Experimentally, unstrained Au (P63/mmc) has a volume of 17.77 Å³/atom (diffraction). Within HSE06, hcp Au (uniaxially strained by -1% along [11-20]) is found to have an average volume per atom of 18 Å³/atom.

Experiment gives unstrained Ag2PbO2 (C2/c) a volume of 17.34 Å³/atom (diffraction). Ag2PbO2 [C2/c] (-1.2% (010) biaxial strain) was studied in PET-OMat-S (machine-learned potential), where its average volume per atom equals 18 Å³/atom.

Ge3C [R3m] (-0.75% uniaxial strain along [11-20]) was studied in PET-OMat-S (machine-learned potential), where its average volume per atom equals 18 Å³/atom.

Within LDA, MoSi2C3 [P63mc] is found to have an average volume per atom of 11 Å³/atom.

ScGaAl2N4 [P3m1] (uniaxially strained by +0.5% along [0001]) was studied in r2SCAN+D3(BJ)-ATM, where its average volume per atom equals 12 Å³/atom.

Mo3Rh [Pm-3n] was studied in PBEsol, where its average volume per atom equals 15 Å³/atom.

Mg2HgPb [Fm-3m] was studied in vdW-DF2, where its average volume per atom equals 26 Å³/atom.

Mg2PtAuGa [C2/c] was studied in PBEsol, where its average volume per atom equals 18 Å³/atom.

Within HSE06, MgRhCuGa [Pmmm] (remark: doubtful: it relaxed to a cell whose proportions differ from the given one's by over 8%) is found to have an average volume per atom of 14 Å³/atom.

AgLa2Y [P4mm] was studied in LDA, where its average volume per atom equals 27 Å³/atom.

Pb3Mg2Se2Te3 [Imm2] was studied in PBEsol, where its average volume per atom equals 29 Å³/atom.

Within LDA, GaGeP [P3m1] is found to have an average volume per atom of 21 Å³/atom.

Tl2PbI4 [C2/m] was studied in r2SCAN, where its average volume per atom equals 44 Å³/atom.

W2IrCu [Cmmm] was studied in optB88-vdW, where its average volume per atom equals 15 Å³/atom.

Within HISS, Hg2Cd3S4Se [R3m] (+2% (0001) biaxial strain) is found to have an average volume per atom of 26 Å³/atom.

Au2CuSn [R3m] (-1.5% (10-10) biaxial strain) was studied in SevenNet-0 (machine-learned potential), where its average volume per atom equals 20 Å³/atom.

Within HSE06, Ti3Rh [Fm-3m] (remark: not the ground state; doubtful: the cells may be in different spin or electronic states, so their differences needn't come from the stated change) is found to have an average volume per atom of 16 Å³/atom.

Within r2SCAN, BaCaSe2 [P6_3/mmc] is found to have an average volume per atom of 31 Å³/atom.

Within PBEsol, TiPd2Zn [I4/mmm] is found to have an average volume per atom of 14 Å³/atom.

Hg2GeTe4 [I-4] was studied in HSE06, where its average volume per atom equals 33 Å³/atom.

Hf4AsN2S [P-6m2] was studied in PBEsol, where its average volume per atom equals 14 Å³/atom.

Within rSCAN, MgScAg2 [Fm-3m] is found to have an average volume per atom of 19 Å³/atom.

TiPdIn [Cmcm] was studied in r2SCAN+D3(BJ)-ATM, where its average volume per atom equals 17 Å³/atom.

When BiInO3 (Pna21) is measured, the volume is 13.99 Å³/atom (diffraction). BiInO3 [Cm] was studied in HSE06, where its average volume per atom equals 16 Å³/atom.

LiLaScCd [F-43m] was studied in HSE03, where its average volume per atom equals 26 Å³/atom.

MgTa2C [R-3m] was studied in PET-OMAD-S (machine-learned potential), where its average volume per atom equals 15 Å³/atom.

Co2NiPt3Cu6 [C2/m] was studied in SevenNet-0 (machine-learned potential), where its average volume per atom equals 13 Å³/atom.

Sc2GaP [Cmcm] (+1% (001) biaxial strain) was studied in HSE06, where its average volume per atom equals 20 Å³/atom.

Within GAM, double perovskite Ba2ScNbO6 is found to have an average volume per atom of 14 Å³/atom.

Y2S2Te [Immm] was studied in r2SCAN, where its average volume per atom equals 30 Å³/atom.

Cd2MgSeTe2 [Imm2] was studied in optB88-vdW, where its average volume per atom equals 33 Å³/atom.

HfCuSi2 [P4/nmm] (-2.4% (001) biaxial strain) was studied in PET-OMat-S (machine-learned potential), where its average volume per atom equals 15 Å³/atom.